First-principles data

Hg2STe [R3m] was studied in Stillinger-Weber (force field) (remark: without LO-TO splitting), where its maximum zone-center phonon frequency (no LO-TO splitting) equals 329 cm-1. tetragonal La$_3$Si$_2$N$_3$O$_4$ [No. 119] was studied in PET-OMAD-S (machine-learned potential) (remark: without LO-TO splitting), where its maximum zone-center phonon frequency (no LO-TO splitting) equals 917 cm-1. Experimentally, AlSb (F-43m) has a highest zone-centre phonon of 319 cm⁻¹ (infrared reststrahlen reflectivity). AlSb (aluminium antimonide) was studied in RPBE+D4 (remark: without LO-TO splitting), where its maximum zone-center phonon frequency (no LO-TO splitting) equals 324 cm-1. Within SevenNet-0 (machine-learned potential), VFeNi6 [Cmmm] (remark: without LO-TO splitting) is found to have a maximum zone-center phonon frequency (no LO-TO splitting) of 282 cm-1. Within MACE-MPA-0 (machine-learned potential), orthorhombic TaWN$_2$ [No. 25] (+1% biaxial (010) strain at constant perpendicular cell length) (remark: without LO-TO splitting) is found to have a maximum zone-center phonon frequency (no LO-TO splitting) of 491 cm-1. orthorhombic InCl (indium monochloride) [No. 63] (under uniaxial strain of +1.2% in the [010] direction) was studied in GGA-PBEsol (remark: without LO-TO splitting), where its maximum zone-center phonon frequency (no LO-TO splitting) equals 129 cm-1. Within PET-OMat-S (machine-learned potential), rhombohedral NiAl (nickel monoaluminide) [No. 166] (+1.6% biaxial (0001) strain at constant perpendicular cell length) (remark: without LO-TO splitting) is found to have a maximum zone-center phonon frequency (no LO-TO splitting) of 323 cm-1. Within GGA-PBEsol, AgO [P42/mmc] (+1.5% biaxial strain in the (001) plane, other dimensions held) (remark: without LO-TO splitting) is found to have a maximum zone-center phonon frequency (no LO-TO splitting) of 453 cm-1. RbVCl3 [P63/mmc] (+0.75% biaxial strain in the (0001) plane) was studied in GGA-PBE (remark: doubtful: the run may have ended in a false, metastable or unconverged electronic or spin state; without LO-TO splitting), where its maximum zone-center phonon frequency (no LO-TO splitting) equals 265 cm-1. rhombohedral ReNa$_2$Cl$_6$ [No. 148] (lattice parameters set to ReAg$_2$Cl$_6$ values) was studied in rVV10 (remark: without LO-TO splitting), where its maximum zone-center phonon frequency (no LO-TO splitting) equals 338 cm-1. hexagonal Ga$_2$TeSe [No. 186] ((0001)-plane biaxial strain: +1.5%) was studied in PET-MAD-S 1.6+D3(BJ) (machine-learned potential) (remark: without LO-TO splitting), where its maximum zone-center phonon frequency (no LO-TO splitting) equals 292 cm-1. Within GGA-PBE, tetragonal Hg$_2$SSe [No. 115] ((001)-plane biaxial strain: -0.5%) (remark: without LO-TO splitting) is found to have a maximum zone-center phonon frequency (no LO-TO splitting) of 211 cm-1. In the lab, unstrained BaTiO3 (P4mm) shows a highest zone-centre phonon of 515 cm⁻¹ (single crystal, Raman). Within PET-MAD-S 1.6 (machine-learned potential), hexagonal barium titanium oxide ([1-100] axis strained by +2%, remaining dimensions unchanged) (remark: without LO-TO splitting) is found to have a maximum zone-center phonon frequency (no LO-TO splitting) of 759 cm-1. Measurements on unstrained AlAs (zinc blende, F-43m) find a highest zone-centre phonon of 363 cm⁻¹ (Raman). wurtzite aluminium arsenide (+4.5% shear, axes [0001] and [11-20]) was studied in GGA-PBEsol (remark: without LO-TO splitting), where its maximum zone-center phonon frequency (no LO-TO splitting) equals 357 cm-1. Within r²SCAN, orthorhombic MgZnSeTe [No. 25] ((001)-plane biaxial strain: +1.5%) (remark: without LO-TO splitting) is found to have a maximum zone-center phonon frequency (no LO-TO splitting) of 279 cm-1. Within EAM (force field), trigonal PtNiCo$_3$ [No. 156] (remark: without LO-TO splitting) is found to have a maximum zone-center phonon frequency (no LO-TO splitting) of 331 cm-1.